Simulation summary

monoclinic YAgSn2S4 (space group P2/m, no. 10), ε = +2% along [001], all other strain components zero / r2SCAN meta-GGA / min. optical phonon freq. at Γ (imag. as negative) -64.00 1/cm
orthorhombic Cd2ZrO4 (space group Imma, no. 74) / r2SCAN+D3(BJ) / static k value 17.0
Ba2N2H (space group C2/c) / DFT-LDA (remark: doubtful: it includes the strain energy of another functional's geometry) / formation energy -0.85 eV/atom
Sc2GeSe (space group R-3m), +3.38% shear strain between [0001] and [1-100] / HISS (remark: without LO-TO splitting) / ω_max(Γ) 280 1/cm
tetragonal AgCu2Sn (space group I-4m2, no. 119), constrained to the AgCu2Al lattice / DFT (PBEsol) / DOS near EF (about ±0.2 eV) 0.238 states/eV per atom / ⟨vF⟩ 10.51 10⁵ m/s / direction-averaged Drude plasma frequency 7.937 eV / intraband plasma energy for polarisation parallel to the basal plane 7.973 eV / unscreened plasma frequency along c 7.864 eV / mean ρ0 × λ over crystal directions 9.576 10⁻¹⁶ Ω m²
monoclinic MgAgAl4 (space group C2/m, no. 12) / DFT (PBEsol) / DOS near EF (about ±0.2 eV) 0.371 states/eV per atom
tetragonal Ti4PtAg (space group P4/mmm, no. 123) / vdW-DF3-opt1 / average volume per atom 16.3 Å3/atom
tetragonal HfTi3C2N2 (space group I4/mmm, no. 139) / r2SCAN meta-GGA / DOS near EF (about ±0.2 eV) 0.312 states/eV per atom
triclinic Cs2ScInI4Br2 (space group P-1, no. 2) / SevenNet-l3i5 (machine-learned potential) / bulk modulus K 10 GPa
trigonal BaPbWO6 (space group P312, no. 149) / DFT (PBEsol) / static k value 26.4
tetragonal InMnSn (space group P4/nmm, no. 129) / MACE-MPA-0 (machine-learned potential) / average volume per atom 21.7 Å3/atom
tetragonal AlB2N3 (space group I-4m2, no. 119) / DFT (PBEsol) / min. optical phonon freq. at Γ (imag. as negative) 330.2 1/cm / mean κ_lat (T = 300 K) 191.5 W/m-K / in-plane (⊥ c) lattice thermal conductivity at room temperature 220.9 W/m-K / average lattice thermal conductivity of the isotopically pure crystal at room temperature 204.9 W/m-K
V5Pd (space group Cmmm) / MACE-MPA-0 (machine-learned potential) / average volume per atom 13.6 Å3/atom
YPtSb (space group F-43m) / DFT (PBEsol) / Poisson's ratio from the Hill-averaged bulk and shear moduli 0.292 / aggregate compressional wave velocity VP 4.325 km s⁻¹ / transverse wave speed cT in a polycrystalline solid 2.342 km s⁻¹ / elastic Debye temperature θD 272.9 K; vs experiment: longitudinal speed of sound = 4.409 km/s (polycrystal, 92.4% dense, ultrasonic pulse echo), transverse speed of sound = 2.512 km/s (polycrystal, 92.4% dense, ultrasonic pulse echo), Debye temperature = 283 K (polycrystal, 92.4% dense, from elastic constants, from ultrasonic pulse-echo speeds of sound)
tetragonal BaZnGa (space group P4/nmm, no. 129) / vdW-DF-C09 / average volume per atom 25.8 Å3/atom
hexagonal NbPdAl (space group P6_3/mmc, no. 194) / SevenNet-0 (machine-learned potential) / elastic constant C44 33.56 GPa / Poisson's ratio from the Hill-averaged bulk and shear moduli 0.394 / aggregate compressional wave velocity VP 5.493 km s⁻¹ / transverse wave speed cT in a polycrystalline solid 2.299 km s⁻¹ / elastic Debye temperature θD 306.4 K
orthorhombic Sr2PdPtSn6 (space group Amm2, no. 38) / HSE06 hybrid DFT / bulk modulus K 66 GPa
rhombohedral Al4C3 (space group R-3m, no. 166), +2.25% shear deformation between [1-100] and [0001] / DFT (PBEsol) / energy relative to the unstrained structure 1.914 meV per atom / stress in shear 2.382 GPa
Ca2In2O5 (space group I-42m) / DFT (PBEsol) / CBM effective mass 0.31 mₑ
Co3Ga2Ge2 (space group Immm) / HSE06 hybrid DFT / formation energy 0.02 eV/atom
orthorhombic WV2Ru5 (space group Fmm2, no. 42) / r2SCAN+SOC / average volume per atom 13.8 Å3/atom
HfSn3S3Se5 (space group P3m1), +1% uniaxial strain along [11-20] / HSEsol / computed min. direct gap 1.482 eV
hexagonal Ti3Co2Ag3 (space group P-62m, no. 189), constrained to the Ti3Co2Cu3 lattice / PET-OMat-S (machine-learned potential) / min. optical phonon freq. at Γ (imag. as negative) 80.41 1/cm
tetragonal ZrTiSi (space group P4/nmm, no. 129) / DFT (PBEsol) (remark: without LO-TO splitting) / ω_max(Γ) 357 1/cm